Calculated properties

Compound & Symmetry & Case & lab value & Method & Remark & Result \\
\hline
SrCaAuBi & F$\bar{4}$3m, #216 & - & - & HSE06 hybrid DFT & - & lattice constant a 7.806 Å; density 7.451 g/cm³; mean distance to the nearest neighbour 3.380 Å \\
TiAu5 & Cmmm & at 10 GPa & - & r2SCAN meta-GGA & - & net magnetic moment 0.2 μB/atom \\
ZrHfGe$_{2}$O$_{8}$ & Immm, #71 & at 5 GPa & - & PET-OMat-S (machine-learned potential) & - & lowest optical phonon at the zone centre (negative if imaginary) -54.18 cm⁻¹ \\
LaRhIn$_{2}$ & Cmcm, #63 & - & - & HISS & - & density of states within about 0.2 eV of the Fermi level 0.323 states/eV per atom \\
TaCuAg & P4/nmm, #129 & - & - & PET-OMat-S (machine-learned potential) & - & formation energy 0.1 eV/atom \\
VTa$_{4}$NbC$_{6}$ & P3m1, #156 & - & - & rMS-RPBEl & - & volume 11 Å³/atom \\
NaO$_{3}$ & P2$_{1}$, #4 & at 5 GPa & - & HSE06 hybrid DFT & doubtful: the cell's symmetry or starting geometry may have kept it from a lower structure & density of states within about 0.2 eV of the Fermi level 0.499 states/eV per atom \\
Tl2CdZnF6 & P4/mmm & - & - & DFT-LDA & - & calculated smallest direct gap 3.751 eV \\
Y$_{2}$Pt$_{2}$In & Immm, #71 & - & - & r2SCAN meta-GGA & - & density of states within about 0.2 eV of the Fermi level 0.522 states/eV per atom \\
K$_{3}$TaS$_{4}$ & I$\bar{4}$3m, #217 & - & - & EV93 & - & calculated smallest direct gap 2.847 eV \\
Al$_{2}$NP & Pmc2$_{1}$, #26 & - & - & DFT-LDA & - & calculated smallest direct gap 0.705 eV \\
RuO$_{2}$ & P4$_{2}$/mnm, #136 & - & volume = 10.45 Å³/atom (diffraction) & DFT-LDA & - & volume 10 Å³/atom \\